Calculations on Al₂B₃As₃Sb₂ (#44) with LDA yield a volume of 18.5 Å³ per atom.
With PBEsol, we obtain for Ti₃Mo₃PtAl (#146) a volume of 15.3 Å³ per atom.
Calculations on NaAgAlF₆ (#5) with r²SCAN+SOC yield a volume of 13.2 Å³ per atom.
With PBEsol, we obtain for TiRhAl2 (P4mm) a volume of 14.6 Å³ per atom.
Calculations on TiGaO3 (R-3) with MACE-MPA-0 (machine-learned potential) yield a volume of 10.4 Å³ per atom.
Calculations on YAgTe₂ (#156) with PBEsol yield a volume of 30.5 Å³ per atom.
With rev-vdW-DF2, we obtain for 1T-hafnium diselenide (#164) a volume of 24.9 Å³ per atom.
Calculations on PtCu (#129) with r²SCAN yield a volume of 13.4 Å³ per atom.
With r²SCAN, we obtain for NbO (Pm-3m) (-0.5% uniaxial strain along [111]) a volume of 12.5 Å³ per atom. As measured, unstrained NbO (Pm-3m) has a volume of 12.44 Å³/atom (diffraction).
Calculations on SnPtS2Se2 (C2/m) (+0.8% uniaxial strain along [001]) with PET-MAD-S 1.6+D3(BJ) (machine-learned potential) yield a volume of 23.0 Å³ per atom.
With HSE06, we obtain for ordered In₀.₅Ga₀.₅N (#156) (ε_[0001] = -1%, uniaxial) a volume of 13.3 Å³ per atom.
Calculations on MgTi₅ (#187) (at 15 GPa) with r²SCAN yield a volume of 15.9 Å³ per atom.
Calculations on wurtzite aluminum antimonide (-2.25% (0001) biaxial strain) with r²SCAN yield a volume of 28.5 Å³ per atom. As measured, unstrained AlSb (F-43m) has a volume of 28.86 Å³/atom (diffraction).
With HSEsol+SOC, we obtain for Zr₄CdGa (#97) (ε_[110] = -1%, uniaxial) a volume of 20.8 Å³ per atom.
With SG4, we obtain for LaLuSe₃ (#62) a volume of 26.3 Å³ per atom.
With SCAN+rVV10, we obtain for Rb2PdSeS (C2/m) a volume of 27.4 Å³ per atom.